Simulation summary

| crystal | space group | case | functional | result | experiment |
|---|---|---|---|---|---|
| Pt3Pd4NiSi8 | Pm, #6 | - | DFT (LDA) | volume 14.2 Å³ per atom | - |
| Ga4PAs3 | P3m1 | - | DFT (LDA) | E_f -0.32 eV per atom | - |
| LaAu2Si2 | I4/mmm, #139 | -0.5% biaxial strain in the (001) plane | DFT (r2SCAN) | cell length a 4.348 Å; cell parameter along the c axis 10.29 Å; density 10.05 g cm⁻³; mean nearest-neighbour distance 2.636 Å; shortest Au nearest-neighbour distance 2.581 Å; maximum first-shell bond length around gold 2.581 Å | unstrained LaAu2Si2 (I4/mmm): a = 4.337, c = 10.18 Å (diffraction) |
| HfZrV2O8 | Pm, #6 | - | DFT-PBEsol | density 3.986 g cm⁻³; mean nearest-neighbour distance 1.867 Å; cell length a 5.884 Å; cell length b 3.840 Å; cell parameter along the c axis 9.214 Å; β angle of the conventional unit cell 90.02 degrees | - |